DFT results

We ran PBEsol on Zr2SiGeO8 (I-4m2) and found that its volume is 11.3 Å³/atom. When monoclinic Pd5AuAg2 (P2/m, monoclinic) is calculated with LDA, the volume is 14.8 Å³/atom. We ran LDA on orthorhombic ordered Ta0.5Nb0.5Ni3 (Cmmm, orthorhombic) and found that its volume is 11.5 Å³/atom. When orthorhombic barium platinate (Cmcm, orthorhombic) is calculated with PBEsol, the volume is 13.5 Å³/atom. We ran MS-PBEl on monoclinic ordered Si0.5Sn0.25Ge0.25 (Cc, monoclinic) (uniaxial [001] strain of -1%) and found that its volume is 24.0 Å³/atom. We ran PET-MAD-S 1.6 (machine-learned potential) on tetragonal NaLi2VO4 (I-42m, tetragonal) and found that its volume is 11.2 Å³/atom. We ran PET-OMAD-S (machine-learned potential) on monoclinic Ba2LaTaO6 (C2/m, monoclinic) and found that its volume is 16.1 Å³/atom. We ran AM05 on monoclinic KAgZnS2 (P2/c, monoclinic) and found that its volume is 24.3 Å³/atom. When tetragonal Sr4CoAu (P4/mmm, tetragonal) is calculated with PBEsol, the volume is 32.8 Å³/atom. We ran WC on tetragonal Ti3Pt3Ge2Si (I-4m2, tetragonal) and found that its volume is 17.1 Å³/atom. When CuHg2BS4 (I-4) (-0.75% uniaxial strain along [100]) is calculated with PET-OMat-S (machine-learned potential), the volume is 19.6 Å³/atom. We ran PBEsol on tetragonal LaIr2B2N (I4/mmm, tetragonal) (uniaxial [001] strain of -0.8%) and found that its volume is 12.5 Å³/atom. When tetragonal Cs2NiO2 (I4/mmm, tetragonal) is calculated with PET-OMat-S (machine-learned potential), the volume is 27.2 Å³/atom. When CdI2-type silicon disulfide (uniaxial [11-20] strain of +1%) is calculated with r2SCAN+D3(BJ), the volume is 18.2 Å³/atom. In experiments on unstrained SiS2 (I-42d), the volume is 21.34 Å³/atom (diffraction). When monoclinic ordered Ga0.4Al0.6P (C2, monoclinic) is calculated with GFN1-xTB (tight binding), the volume is 21.8 Å³/atom. When cubic Ni3PtSi8 (Pm-3m, cubic) is calculated with LDA, the volume is 13.5 Å³/atom. When monoclinic ruthenium monosilicide (C2/m, monoclinic) is calculated with HSE06, the volume is 14.4 Å³/atom. When monoclinic Cd3Sc3As3SeS2 (Cm, monoclinic) is calculated with BEEF-vdW, the volume is 28.5 Å³/atom. We ran r2SCAN on trigonal ordered AlAs0.25Sb0.75 (P3m1, trigonal) (uniaxial [0001] strain of +3%) and found that its volume is 28.4 Å³/atom. We ran HSE06 on orthorhombic ordered Cd0.5Zn0.5Te (Pmm2, orthorhombic) (+1% biaxial strain parallel to (001)) and found that its volume is 32.3 Å³/atom. We ran PBEsol on triclinic CaZrPbO5 (P-1, triclinic) (uniaxial [100] strain of +1.2%) and found that its volume is 14.1 Å³/atom. We ran r2SCAN on tetragonal Rb2In2PbSn (P4mm, tetragonal) and found that its volume is 36.7 Å³/atom. When In4PAs2Sb (I-4) is calculated with r2SCAN, the volume is 29.3 Å³/atom. We ran PBEsol+U on orthorhombic molybdenum triselenide (Imma, orthorhombic) and found that its volume is 22.5 Å³/atom.